First-principles data

Calculations on a neutral V-on-Nb antisite in NbV2Ga2 (P4/mbm) (30-atom cell) with TPSS yield a density of states within about 0.4 eV of the Fermi energy of 0.627 states/eV per atom.

Calculations on the (10-10) surface of Ca3PdIn3Sn2 (P-62m) (13.1 Å film) with hybrid DFT (HSE06) (remark: doubtful: it includes the strain energy of another functional's geometry) yield a surface energy σ of 0.77 J/m2.

Calculations on a 2D slab of In2Ga2S3Te3 with hybrid DFT (HSE06) (remark: doubtful) yield an E_vac − E_CBM of 4.58 eV.

With DFT (r2SCAN), we obtain for a neutral Sn vacancy (site 2 of 3) in AuCu5Sn3Bi3 (P3m1) (36-atom cell) a density of states within about 0.4 eV of the Fermi energy of 0.374 states/eV per atom.

Calculations on the (110) face of tetragonal Ti3Nb2Ru5 (No. 123) (8.7 Å slab) with SOGGA yield a density of states within about 0.2 eV of the Fermi energy of 0.719 states/eV per atom.

With hybrid DFT (HSE06), we obtain for rhombohedral Ga7Te10 (No. 155) a formation energy from the elements of -0.43 eV/atom. Experiment gives Ga7Te10 (R32) a formation enthalpy of -958 kJ/mol (relying on a tabulated enthalpy of Ga₂Te₃, at 298 K, by the electromotive force method).

With rVV10, we obtain for a neutral yttrium vacancy (V_Y) in hexagonal YAuSi (No. 194) (simulation box of 24 atoms) a density of states within about 0.4 eV of the Fermi energy of 0.529 states/eV per atom.

With DFT (PBEsol), we obtain for orthorhombic Fe6CoPd5 (No. 71) an a of 3.754 Å, a b of 7.303 Å, a c of 11.22 Å, a ρ_calc of 9.996 g cm⁻³, a mean nearest-neighbor separation of 2.569 Å and a separation of the closest pair of atoms of 2.545 Å.

Calculations on the (110) face of orthorhombic Ni2Zr2Ge3 (No. 63) (7.6 Å slab) with DFT (r2SCAN) yield a work function of 3.56 eV.

With DFT (PBEsol), we obtain for a neutral silver vacancy (V_Ag) in rhombohedral Ti2AgAl3 (No. 166) (simulation box of 24 atoms) (remark: doubtful) a total spin moment ms of the cell of 6.226 Bohr magnetons and a maximum site-projected spin moment of 0.776 Bohr magnetons.

With MACE-MPA-0 (machine-learned potential), we obtain for Ti2TaZn (P4/mmm) a stiffness matrix element C11 of 122.9 GPa, a stiffness matrix element C12 of 123.2 GPa, a stiffness matrix element C13 of 101.9 GPa, a stiffness matrix element C33 of 163.2 GPa and a stiffness matrix element C44 of 80.84 GPa.

Calculations on the (010) face of monoclinic La2CoPtO6 (No. 14) (5.8 Å slab) with DFT (PBEsol) yield a surface energy σ of 0.89 J/m2.

Calculations on a neutral Ag-on-Al antisite (6-fold site) in Ca3Ag4Al7 (P-1) (28-atom cell) with hybrid DFT (HSE06) yield a density of states within about 0.4 eV of the Fermi energy of 0.290 states/eV per atom.

With PET-MAD-S 1.6 (machine-learned potential), we obtain for tetragonal Zr2RuZn (No. 123) an atomic volume of 17.9 Å3/atom.

Calculations on a substitutional indium impurity at the antimony site (In_Sb) in monoclinic SbTe5 (No. 10) (1 in every 4 substituted) with DFT-LDA (remark: doubtful: it includes the strain energy of another functional's geometry) yield a substitutional energy of -0.53 eV.

Calculations on the (100) surface of LuPb2 (I4/mmm) (11.5 Å film) with DFT (r2SCAN) yield a mean nearest-neighbor separation of 3.236 Å, a slab thickness between the outermost nuclei of 9.636 Å and a separation of the closest pair of atoms of 3.205 Å.

With hybrid DFT (HSE06), we obtain for the (001) face of tetragonal Ti2Ge (No. 129) (14.2 Å slab) a work function of 3.69 eV.

With DFT-LDA, we obtain for a substitutional copper impurity at the rhodium site (Cu_Rh) in L12 NbRh3 (with 16.7% copper) a density of states within about 0.4 eV of the Fermi energy of 0.567 states/eV per atom.

Calculations on cubic Sr2ZrTaO6 (No. 225) with DFT (PBEsol) yield a formation energy from the elements of -3.14 eV/atom.

Calculations on a neutral phosphorus vacancy (V_P) in orthorhombic Zr4PN2 (No. 63) (simulation box of 28 atoms) with hybrid DFT (HSE06) yield a density of states within about 0.4 eV of the Fermi energy of 0.368 states/eV per atom.

With HISS, we obtain for monoclinic TiMnO4 (No. 13) (remark: not the ground state) a theoretical bandgap energy of 3.33 eV.

With OFR2, we obtain for monoclinic BaCdCu4O6 (No. 12) an atomic volume of 13.2 Å3/atom.

Calculations on the (100) surface of BaPt2Al2 (I4/mmm) (8.5 Å film) with DFT (r2SCAN) yield a work function of 3.35 eV.

With DFT (PBEsol), we obtain for Sn substituting for Mg in MgNiN (P42/mmc) (1 in 8) a density of states within about 0.4 eV of the Fermi energy of 0.577 states/eV per atom.